Simulation summary

| Compound | Symmetry | Case | Method | Remark | Calculated energy gap [eV] | experiment |
|---|---|---|---|---|---|---|
| ordered Ta₀.₂₅Nb₀.₇₅Se₂ | P2/m | +1.5% axial strain in the [100] direction | LDA | - | 0.00 | - |
| ordered Cd₀.₅Hg₀.₅Te | P4̄m2 | - | HSE | - | 0.58 | - |
| marcasite FeTe₂ | - | - | GGA-PBE | - | 0.00 | band gap = 0.92 eV (thermal gap) |
| ordered W₀.₅Mo₀.₅S₂ | P6̄m2 | under biaxial strain of +2% in the (0001) plane | HSE | - | 1.09 | unstrained W0.5Mo0.5S2 (alloy, P63/mmc): band gap = 1.4 eV (photoluminescence at ambient conditions) |
| CuPt-ordered In₀.₅Ga₀.₅As | - | (0001) plane strained biaxially by +2.4%, remaining dimensions unchanged | GGA-PBEsol | - | 0.00 | In0.5Ga0.5As (alloy): band gap = 0.8 eV (polycrystal, 100 K, direct, n = 5e16 to 2.5e18 cm-3, photoconductivity) |
| MgSn₃O₄ | P4mm | - | rev-vdW-DF2 | - | 1.21 | - |
| Ba2LaAg5Se6 | C2/m | - | HSE06@PBE | - | 2.13 | - |
| MoSTe | - | 2D sheet | r²SCAN | - | 1.07 | - |
| ScAlN2 | P-3m1 | +1.5% biaxial strain in the (0001) plane | PBE0 | - | 2.01 | - |
| Pb₃Zr₂Se₇ | I4/mmm | - | HSE | doubtful: the step to a band edge, which was taken from another method's bands, may not hold here | 0.50 | - |
| ordered In₀.₅Al₀.₅P | R3m | ε = +2.4% along [112̄0], all other strain components zero | HSE03 | - | 1.70 | In0.5Al0.5P (alloy, F-43m): smallest direct gap = 2.69 eV (film, 5 K) |
| SnO | - | 2D sheet | HSE06@PBE | - | 3.06 | - |
| alpha-Al₂O₃ | R3̄c | - | GLLB-SC | - | 9.30 | band gap = 9.1 eV (corundum, 300 K, normal-incidence specular reflectance) |
| SrPbZr2O6 | Pmm2 | - | PBE0@PBE | - | 5.48 | - |
| ScGeInTe4 | I-4m2 | - | rev-vdW-DF2 | - | 0.00 | - |
| monoclinic Se | P2₁/c | under biaxial strain of -1.5% in the (001) plane | PBEsol+D3(BJ) | - | 1.12 | unstrained Se (P21/c): optical gap = 2.25 eV (optical absorption edge) |
| SrB6 | Pm-3m | -2.4% uniaxial strain along [110], other dimensions held | GGA-PBEsol | - | 0.00 | unstrained SrB6 (cubic hexaboride (CaB6 type), Pm-3m): band gap = 1.0 eV (20 K, ARPES) |
| ordered Al₁.₅Ga₀.₅O₃ | R3 | - | HSE06@PBE | - | 6.98 | Al1.5Ga0.5O3 (alloy, R-3c): band gap = 7.88 eV (film, XPS energy-loss onset) |
| SbInSe₂Te | - | 2D sheet | HSE06@PBE | - | 0.68 | - |
| α-GaN | - | under biaxial strain of +2.4% in the (0001) plane | GGA-PBE | - | 1.41 | unstrained GaN (wurtzite, P63mc): band gap = 3.39 eV (298 K) |
| arsenopyrite (FeAsS) | - | shear strain of +4.5% between the [100] and [010] directions | GW (G₀W₀@PBE) | - | 0.95 | unstrained FeAsS (P21/c): band gap = 0.78 eV |
| La₂YLuO₆ | Pm | - | GGA-PBEsol | - | 3.90 | - |
| Y2GeO5 | C2/c | -2.4% biaxial strain in the (100) plane | GGA-PBEsol | - | 4.05 | - |
| CaGa₄O₇ | C2/c | under biaxial strain of -1% in the (001) plane | HSE06@PBE | - | 4.25 | - |